Crystal, Symmetry, System, Method, Remark, Result, experimental value
a-Si3N4 surface bearing 4.3 NH2 groups and 4.3 NH groups per nm², -, "reaction [C6H5S]* + HfCp(NMe2)3 → NMe2* + [C6H5S]Hf(C5H5)(NMe2)2 (HfCp(NMe2)3 = (cyclopentadienyl)tris(dimethylamido)hafnium) at a full inhibitor layer of benzenethiol (bound by PhSH + NH2* → C6H5S* + NH3; 3.4 per nm²), cell footprint 1.16 nm²", optB88-vdW//r²SCAN+rVV10, "not checked against measurements; from a constrained structure, not a true saddle; its edge-sharing tetrahedra may be unusually reactive; one patch of a glass that a learned potential made; the slab has a lower form", energy of the transition state with respect to the separated reactants 4.74 eV; energy barrier with respect to the adsorbed state 5.73 eV, -
alpha-quartz silicon dioxide, -, "B_Si–C_Si, energetically preferred configuration in each charge state", HSE06 hybrid DFT, the supercell may bias an open shell's anisotropy; not checked against measurements, "lowest principal value of the force dipole tensor at defect charge q = 0 (positive when it dilates the crystal) -8.4 eV; P_2 (q = 0), elastic dipole tensor eigenvalue with P_1 ≤ P_2 ≤ P_3 (positive for expansion) 0.6 eV; largest principal value of the elastic dipole tensor in charge state 0 (positive for lattice expansion) 2.5 eV", -
eta-Sn4Au, Ccce, with b the longest axis and c the shortest, r2SCAN meta-GGA, -, a 6.544 Å; b 11.950 Å; c lattice constant 6.523 Å, "a = 6.516 Å (298 K, Bond X-ray diffractometry, on the paper's own axes)"
amorphous Al2O3 film surface with an areal OH density of 7.2/nm², -, "reaction O-H* + MoO2Cl2 → O-MoO2Cl* + HCl at a full inhibitor layer of dichlorodimethylsilane (bound by SiMe2Cl2 + H* → SiC2H6Cl* + HCl; 3.6 per nm²), less one molecule per cell,, cell footprint 1.11 nm², gas pressure set to 10 Pa", transition-state theory on ωB97M-V//r²SCAN+rVV10, not checked against measurements; one patch of a glass that a learned potential made; the slab has a lower form; with estimated vibrations, "log10 of the site-normalised net rate (s⁻¹) at 250 °C, parallel reactions not considered -7.6; log10 of the site-normalised net rate (s⁻¹) at 400 °C, parallel reactions not considered -6.2; log10 of the site-normalised net rate (s⁻¹) at 550 °C, parallel reactions not considered -5.2", -